RbClO3 in #160
functional: rVV10
a: 6.041 Å
lattice constant c: 8.093 Å
measured: a = 6.092, c = 8.129 Å (KBrO3 type)

chalcopyrite AgGaS2 in I-42d
functional: PBE0
atomic volume: 22 A^3/atom
measured: volume = 21.30 Å³/atom (diffraction)

Ag2VI3O11 in #61
functional: DFT (LDA)
E_f: -0.9 eV atom⁻¹

hauerite (MnS2) in Pa-3
functional: AM05
spin contribution to the Mn magnetic moment: 1.02 μB
measured: ordered moment = 5 μB (for Mn, 4.2 K)

GdScS3 in Pnma
functional: rVV10
atomic volume: 22 A^3/atom
measured: volume = 21.24 Å³/atom (diffraction)

γ-Ag2WO4, at the r2SCAN geometry
functional: HISS
theoretical bandgap: 4.1 eV
measured: band gap = 3.21 eV (powder, diffuse reflectance)

Mg48Si34O85(OH)62 in Pm
functional: PBE+D3
remark: it relaxed far from the starting structure
a: 7.226 Å
b-axis lattice constant: 9.268 Å
lattice constant c: 43.540 Å
∠(a, c): 90.98 deg

rock-salt CaS, at the r2SCAN geometry
functional: G₀W₀@r²SCAN
theoretical bandgap: 4.5 eV
measured: band gap = 4.41 eV